PBE+D4 gives strontium magnesium fluoride (P4/mmm) a calculated band gap E_g of 5.64 eV.
HSE06@PBE predicts that Tl2ClI (Amm2) has a calculated band gap E_g of 2.18 eV.
r²SCAN predicts that Na₃BN₂ (P2₁/c) (+1.6% (100) biaxial strain) has a calculated band gap E_g of 2.17 eV.
Measurements on CdS (P63mc) find a band gap of 2.42 eV (bulk). GW (G0W0 from LDA) gives wurtzite CdS (P63mc) a calculated band gap E_g of 1.99 eV.
rev-vdW-DF2 gives BiSbO4 (Cmmm) a calculated band gap E_g of 0.78 eV.
HSE06@PBE predicts that Pb₅Ge₃O₈ (Cm) (at a pressure of 1 GPa) has a calculated band gap E_g of 1.86 eV.
In experiments on unstrained AlP (F-43m), the band gap is 2.52 eV (0 K, indirect). HSE predicts that zincblende aluminum phosphide (+0.8% (001) biaxial strain) has a calculated band gap E_g of 2.27 eV.
HSE06@PBE predicts that Ge2SiN4 (Cc) has a calculated band gap E_g of 4.17 eV.
In the lab, NbB2 (P6/mmm) at ambient pressure shows a band gap of 0 eV (a metal, no gap). r²SCAN predicts that niobium diboride (P6/mmm) (at a pressure of 16 GPa) has a calculated band gap E_g of 0.00 eV.
r²SCAN gives Cs2PbO3 (Cmc21) a calculated band gap E_g of 1.82 eV.
LDA (VWN) predicts that KTiS₂ (R-3m) has a calculated band gap E_g of 0.00 eV.
GGA-PBEsol gives a 2D sheet of ordered W₀.₅Mo₀.₅S₂ (+3% in-plane uniaxial strain perpendicular to the shortest lattice vector) a calculated band gap E_g of 1.65 eV.
HSE predicts that GeHf₂O₆ (C222) (-2% (100) biaxial strain) has a calculated band gap E_g of 5.86 eV.
GGA-PBE predicts that NbWSi4 (Cmmm) has a calculated band gap E_g of 0.00 eV.
HSE06@PBE gives PbZnSSe (P6₃mc) (keeping the PbCdSSe lattice) a calculated band gap E_g of 1.50 eV.
GGA-PBEsol predicts that TiNbAl6 (C2/m) (-3.6% biaxial strain in the (100) plane, other dimensions held) has a calculated band gap E_g of 0.00 eV.
rev-vdW-DF2 gives V2WMo2C5 (R-3m) (on the lattice of V2WNb2C5) a calculated band gap E_g of 0.00 eV.
LDA gives Cd₂VAsO₇ (C2/m) (C2/m ordering, 0% unlike pairs) a calculated band gap E_g of 2.30 eV.
In experiments on Te2P2O9 (Cc), the band gap is 4.3 eV. GGA-PBE predicts that Te₂P₂O₉ (Cc) has a calculated band gap E_g of 3.64 eV.
HSE06@PBE predicts that ordered Ta₀.₅Nb₀.₅N (Imm2) (-1.5% (001) biaxial strain) has a calculated band gap E_g of 0.85 eV.
HSE gives Ca₂VN₃ (C2/c) a calculated band gap E_g of 2.75 eV.
GGA-PBEsol predicts that tungsten trisulfide (P4/ncc) has a calculated band gap E_g of 0.91 eV.
RPBE predicts that AgYS₂ (R-3m) (keeping the KYS₂ lattice) has a calculated band gap E_g of 1.39 eV.
GGA-PBEsol predicts that NbSiO₄ (P2) has a calculated band gap E_g of 0.00 eV.